{"compound": "trigonal AlGa2N3", "space_group": "P3m1, No. 156", "system": "(0001)-plane biaxial strain: +2%, cell clamped out of plane", "method": "DFT-HSE06", "calculated smallest direct gap [eV]": 3.564, "energy relative to the unstrained cell [meV/atom]": 13.61, "mean in-plane stress, positive in tension [GPa]": 9.463, "experiment": "AlGa2N3 (alloy, P63mc): band gap 4.09 eV (film, photoluminescence peak)"}
{"compound": "rhombohedral CuScF6", "space_group": "R-3m, No. 166", "method": "DFT-r2SCAN", "formation energy [eV per atom]": -2.6}
{"compound": "Nb2V3Mo2", "space_group": "R-3m", "method": "MACE-MPA-0 (machine-learned potential)", "bulk modulus [GPa]": 222}
{"compound": "hexagonal ordered Hf3Al0.5Ga0.5", "space_group": "P-6m2, No. 187", "method": "DFT-r2SCAN", "remark": "doubtful: two programs disagree under PBEsol", "extinction coefficient at 589 nm": 2.861}
{"compound": "NaCl-type HgS", "method": "LDA+SOC", "calculated band gap [eV]": 0.0, "experiment": "HgS (trigonal): band gap 2.0 eV (approximate value)"}
{"compound": "AlB2-type CrB2", "method": "MS-PBEl", "volume [Å³ per atom]": 8, "experiment": "volume 7.82 Å³/atom (diffraction)"}
{"compound": "orthorhombic Pt8VNb3", "space_group": "Immm, No. 71", "method": "AM05", "calculated band gap [eV]": 0.0}
{"compound": "tetragonal BiNiAu5", "space_group": "P4/mmm, No. 123", "method": "HISS", "remark": "doubtful", "shear modulus (Hill average) [GPa]": 31.38, "Young's modulus (Hill average) [GPa]": 86.17, "Poisson's ratio (Hill average)": 0.373}
{"compound": "CO2 phase III", "system": "P = 6 GPa", "method": "r2SCAN+D3(BJ)", "hole mass (harmonic mean over directions) [m_e]": 2.016}
{"compound": "triclinic C18H22Al2O4Se2", "space_group": "P-1, No. 2", "system": "P = 4 GPa", "method": "DD-r2SCANH", "calculated smallest direct gap [eV]": 5.936}
{"compound": "monoclinic Sn3Se4", "space_group": "P21/c, No. 14", "method": "rVV10", "remark": "without LO-TO splitting", "highest zone-center phonon frequency [cm⁻¹]": 163}
{"compound": "rhombohedral CrAgTe2", "space_group": "R-3m, No. 166", "method": "DFT (LDA)", "calculated band gap [eV]": 0.0}